crystal	space group	case	method	remark	result	measured
BaSO4	#141	-	PBEsol	-	formation energy per atom -2.31 eV per atom	BaSO4 (Pnma): formation enthalpy -1473.2 kJ/mol (298 K)
ZrPt5Sb	P4/mmm	-	r²SCAN	-	basal-plane resistivity due to electron-phonon scattering at 300 K 41.42 μΩ cm; phonon resistivity ρph parallel to c at T = 300 K 50.09 μΩ cm; electron-phonon coupling parameter 0.351; mean free path of electrons at 300 K 6.537 nm	-
Sn4NiPd	#123	-	r²SCAN	-	ρλ along the c-axis 12.37 10⁻¹⁶ Ω m²	-
Ge2As2S5	P-3m1	-	DD-r2SCANH	-	calculated VBM–CBM gap 0.76 eV	-
Al4RhIr	#12	-	PBEsol	-	atomic volume 13.9 Å3/atom	-
LaAsO4	I41/amd	-	MS0	-	atomic volume 15.1 Å3/atom	-
MnP-type WP	#62	+2% biaxial strain in the (010) plane	r²SCAN	-	density of states N(E) averaged over approximately EF ± 0.2 eV 0.424 states/eV per atom; strain energy per atom 17.59 meV atom⁻¹; average in-plane stress (tensile positive) 9.310 GPa	-
BiZrLi	#129	on the lattice of ScZrBi	HSEsol	-	min. optical phonon freq. at Γ (imag. as negative) 54.33 cm⁻¹	-
CaMgIn2	Fm-3m	-	r²SCAN	-	unit-cell parameter a 7.391 angstrom; density ρ 4.837 g/cc; avg. NN distance rNN 3.200 angstrom	-
IrBaGe	#129	+1.5% biaxial strain in the (001) plane	r²SCAN	doubtful: it relaxed to a cell whose proportions differ from the given one's by over 8%	min. optical phonon freq. at Γ (imag. as negative) 64.60 cm⁻¹	-
Zn2SrGeP	#107	-	LDA	-	density of states N(E) averaged over approximately EF ± 0.2 eV 0.216 states/eV per atom	-
Sc2O	#186	-	r²SCAN	without LO-TO splitting	highest Γ-point phonon frequency 416 cm⁻¹	-
HfNb	Fd-3m	-	BEEF-vdW	-	density of states N(E) averaged over approximately EF ± 0.2 eV 1.692 states/eV per atom; average electron speed at the Fermi level 4.041 10⁵ m/s	-
PtMn2Mo	#123	on the lattice of CrMn2Pt	PBEsol	without LO-TO splitting	highest Γ-point phonon frequency 274 cm⁻¹	-
Au2ZrAl	P4/mmm	-	MS1	-	atomic volume 17.4 Å3/atom	-
Ti2Si	P4/nmm	-	LDA	-	atomic volume 14.9 Å3/atom	-
ZnHg3CdS5	#160	at 2 GPa	r²SCAN	-	atomic volume 23.8 Å3/atom	-
TiHf3C4	#221	-	LAK	-	calculated VBM–CBM gap 0.00 eV	-
Al2GaAs3	#71	-	PET-OMAD-S (machine-learned potential)	-	Voigt–Reuss–Hill shear modulus 26.49 GPa; Hill-averaged Young's modulus 71.36 GPa; Poisson's ratio νH in the Hill approximation 0.347; vL (polycrystal) 4.628 km/s; transverse acoustic velocity vT in polycrystalline form 2.241 km/s; elastic Debye temperature θD 284.6 K	-
In7As6Sb	#160	-	r²SCAN	without LO-TO splitting	highest Γ-point phonon frequency 226 cm⁻¹	-
Al2CuNaSe4	#82	-	r²SCAN	-	calculated direct band gap 1.836 eV	-
LiZr2Mg2	#139	-	HSE06	doubtful: it relaxed to a cell whose proportions differ from the given one's by over 8%	calculated VBM–CBM gap 0.00 eV	-
InPdMg5	#123	-	HSE06	-	bulk elastic modulus 50 GPa	-
CuAgO	Cmcm	-	HSEsol	-	calculated VBM–CBM gap 1.87 eV	-
AuSr2O2Br	#166	-	r2SCAN+D3(BJ)-ATM	-	min. optical phonon freq. at Γ (imag. as negative) 54.09 cm⁻¹; average high-frequency dielectric constant 3.688; n∞ (orientational average) 1.921; refractive index difference ne − no -0.001	-
TlPSSe2	#71	-	r²SCAN	-	min. optical phonon freq. at Γ (imag. as negative) 14.99 cm⁻¹	-
HgCdPdRb2Cl8	#8	-	r2SCAN+D3(BJ)-ATM	-	highest Γ-point phonon frequency of the simulation cell 335.7 cm⁻¹	-
GaInLa2	#123	-	PBEsol	-	elastic stiffness c13 49.08 GPa; elastic stiffness c33 69.34 GPa; elastic stiffness c44 40.63 GPa; direction-averaged Drude plasma frequency 3.284 eV; intraband plasma frequency ωp (E ∥ ab) 3.310 eV; ħω_p,c 3.230 eV	-
Ti3Pt2PdGa2Al	Amm2	-	PBEsol	-	bulk elastic modulus 161 GPa	-
PbTe	P63/mmc	+1.6% uniaxial strain along [11-20]	SevenNet-l3i5 (machine-learned potential)	-	atomic volume 35.7 Å3/atom	unstrained PbTe (Fm-3m): volume 33.73 Å³/atom (diffraction)
NbHfGe2	#166	-	PET-MAD-S 1.6 (machine-learned potential)	-	atomic volume 18.7 Å3/atom	-
Pd2ScMg2	#12	-	LDA	-	atomic volume 16.7 Å3/atom	-